First-principles data

Crystal; Space group; observed; Method; Result
hexagonal TiCrAs (10-11) surface; P-62m, No. 189; -; DFT-r2SCAN; specific surface energy 1.59 J/m²
tetragonal BaMg4Si3; P4/mmm, No. 123; volume = 22.90 Å³/atom (293 K, diffraction); DFT-r2SCAN; atomic volume 22.8 Å³ per atom
cubic La3ThH8; Pm-3m, No. 221; -; DFT-r2SCAN; atomic volume 14.7 Å³ per atom
cubic TaMn; Pm-3m, No. 221; -; DFT-r2SCAN; magnetic moment 0.00 Bohr magnetons per atom